DFT results

Formula, Symmetry, System, Method, Remark, Result, experimental value
CrLuO3 (100) surface, Pnma, 11.0 Å thick film, PBEsol, not the ground state, average nearest-neighbor distance 1.972 Å; film thickness (nucleus to nucleus) 9.989 Å; minimum atomic pair distance r_min 1.866 Å, -
PbCsBrCl2 perovskite, P4/mmm, -, r2SCAN, -, V/N 38.3 Å^3/atom, -
face-centered cubic Ag, -, -, PBEsol, -, V/N 16.6 Å^3/atom, volume 17.06 Å³/atom (diffraction)
rutile-type SiO2, -, -, HSE06@PBE, -, calculated min. direct gap 7.534 eV, "optical gap 8.75 eV (single crystal, 290 K, optical absorption threshold)"